LiAlTe$_{2}$ [P4$_{1}$2$_{1}$2] | r2SCAN+rVV10 | magnetic moment 0.00 μB per atom
Si$_{2}$SbH$_{7}$ [Pmn2$_{1}$] | r2SCAN+D4 | volume 15.2 Å³ per atom
AuCd [I213] | r2SCAN | magnetic moment 0.00 μB per atom
Rb$_{2}$KTlF$_{6}$ [Fm-3m] | HSE06 | computed least direct gap 6.02 eV
Fe2P-type Pt$_{2}$Ge, non-spin-polarized | r2SCAN | computed band gap 0.00 eV
SmReB2 [Pnma] | r2SCAN | volume 13.1 Å³ per atom
Ba2Sr2Fe4O11 [Cmmm] | r2SCAN+U | volume 12.8 Å³ per atom
Sr$_{3}$Fe$_{2}$SiO$_{8}$ [Pmc2$_{1}$], double counting: following, kelvin: 600 | PBEsol+DMFT at 600 K, paramagnetic | paramagnet's gap by DMFT 2.5 eV | paramagnet's largest lasting local moment along one axis by DMFT 4.6 μB | largest instantaneous local moment along one axis by DMFT 4.67 μB
K$_{2}$HfS$_{3}$ [C2/m] | G0W0 with the Bethe-Salpeter equation (from r2SCAN) (remark: estimated for the indirect exciton, with the direct one at 3.62 eV) | computed optical gap by G0W0 and the Bethe-Salpeter equation 3.52 eV
MnFeCo$_{3}$ [R3m] | r2SCAN | magnetic moment 2.36 μB per atom
RbSCN [Cm] | r2SCAN | density 2.42 g/cm³ | energy above competing phases 47 meV/atom | cohesive energy 4.53 eV/atom
K$_{5}$Na$_{3}$O$_{4}$ [P-42m] | HSE06 | magnetic moment 0.00 μB per atom
SrRh3O6 [P-31m] | r2SCAN (remark: the magnetic order is undecided) | magnetic moment 0.00 μB per atom
cubic double perovskite Sr$_{2}$MnMoO$_{6}$ | r2SCAN+U | formation energy -2.62 eV per atom
K$_{3}$AlP$_{2}$ [Ibam] | r2SCAN | magnetic moment 0.00 μB per atom
Rb$_{2}$AgVS$_{4}$ [Fddd] | HSE06 | computed band gap 2.36 eV
hexagonal GaTe [P63/mmc] | r2SCAN+D4 | computed band gap 0.59 eV; vs experiment: GaTe (P63/mmc): smallest direct gap = 1.45 eV (film, optical transmission)
Ru2SeS3 [P21] | r2SCAN | magnetic moment 0.00 μB per atom
Na$_{5}$LiO$_{3}$ [Cm] | PBE | density 2.28 g/cm³ | cohesive energy 3.09 eV/atom
CsRhAgAs [P4/nmm] | PBE | formation energy -0.35 eV per atom
U$_{4}$Ru$_{7}$As$_{6}$ [Im-3m] | PBE | magnetic moment 0.00 μB per atom
ScBeGa [P63/mmc] | r2SCAN | magnetic moment 0.00 μB per atom
KLi$_{3}$PbO$_{4}$ [I4/m] | r2SCAN | magnetic moment 0.00 μB per atom
Ta$_{14}$Re$_{2}$PdSe$_{2}$ [I4/mmm] | r2SCAN+rVV10 | density 15.73 g/cm³ | energy above competing phases 33 meV/atom | cohesive energy 7.81 eV/atom | states at Fermi level 0.49 per eV per atom